How well do first-principles methods describe Y4Ni6Al23 (C2/m)?

Formation energy
- calculated, r2SCAN meta-GGA: -0.541 eV/atom
- lab: -1670 kJ/mol, or -0.5244 eV/atom (formation enthalpy, high-temperature direct synthesis calorimetry)